Simulation summary

yttrium orthovanadate (YVO4) (space group #36) was studied in r²SCAN, where its V/N equals 11.5 Å³/atom. Experiment gives YVO4 (I41/amd) a volume of 13.28 Å³/atom (diffraction). chromium sulfide bromide (CrSBr) (space group #164) was studied in r²SCAN+rVV10, where its V/N equals 21.2 Å³/atom. Within r²SCAN, VTiZrO6 (space group #29) is found to have a V/N of 10.3 Å³/atom. AlFeSi (space group #43) was studied in r²SCAN, where its V/N equals 12.1 Å³/atom. WAlO5 (space group #2) was studied in HSE06+D3, where its V/N equals 11.0 Å³/atom. Within r²SCAN, Ti2CrN3 (space group #71) is found to have a V/N of 9.3 Å³/atom. ZrSi6 (space group C2/m) was studied in r²SCAN, where its V/N equals 19.6 Å³/atom. Within r²SCAN, NbMg3O5 (space group #1) (spin-unpolarized) is found to have a V/N of 10.4 Å³/atom. Within PBEsol, Fe3Nb5 (space group #229) is found to have a V/N of 14.7 Å³/atom. Within r²SCAN, Al3O4 (space group #1) is found to have a V/N of 9.5 Å³/atom. Within r²SCAN, Co3C2 (space group #127) is found to have a V/N of 8.6 Å³/atom. Ti3B (space group #31) was studied in r²SCAN, where its V/N equals 14.0 Å³/atom. Within r²SCAN, Ga4Si (space group #82) is found to have a V/N of 18.9 Å³/atom. Within r²SCAN+U, ZrCrCoO5 (space group #9) is found to have a V/N of 11.0 Å³/atom. Within r²SCAN, PtGeO3 (space group #15) is found to have a V/N of 10.6 Å³/atom. Within r²SCAN, Ru2ScSi2 (space group #139) is found to have a V/N of 15.7 Å³/atom. ScSi2O6 (space group P-1) was studied in r²SCAN, where its V/N equals 11.4 Å³/atom. Within r²SCAN, Sc3Pt3Si2 (space group Cmcm) is found to have a V/N of 17.4 Å³/atom. AlPbF7 (space group #13) was studied in r²SCAN, where its V/N equals 11.7 Å³/atom. Within PBEsol, Al8Pd3Fe3Li2 (space group #221) is found to have a V/N of 12.9 Å³/atom. Within r²SCAN, In2Al (space group P21/m) is found to have a V/N of 23.1 Å³/atom. Within r²SCAN+U, AlScMnO4 (space group #160) is found to have a V/N of 11.2 Å³/atom. Within r²SCAN+rVV10, Mn2Sc2Se5 (space group Cm) is found to have a V/N of 22.9 Å³/atom. Within HSE06+D3, Mg3Ge2O9H4 (space group #157) is found to have a V/N of 10.2 Å³/atom. Within r²SCAN, Zr2Cu2O5 (space group #2) is found to have a V/N of 11.6 Å³/atom. Sn2Mo3Ti (space group #164) was studied in r²SCAN, where its V/N equals 17.2 Å³/atom. Mo9Si (space group P4/m) (no spin) was studied in r²SCAN, where its V/N equals 15.3 Å³/atom. Zn3Co3Ge4 (space group #229) was studied in r²SCAN, where its V/N equals 14.4 Å³/atom. Within r²SCAN, In2MgCaO5 (space group #55) is found to have a V/N of 12.1 Å³/atom. VGa3O6 (space group #22) was studied in r²SCAN+U, where its V/N equals 10.7 Å³/atom. Within r²SCAN, Ag2InGe (space group P21/m) (no spin) is found to have a V/N of 20.8 Å³/atom. molybdenum (Mo) (space group #213) (spin-unpolarized) was studied in r²SCAN, where its V/N equals 16.1 Å³/atom. Experimentally, Mo (Im-3m) has a volume of 15.58 Å³/atom (diffraction).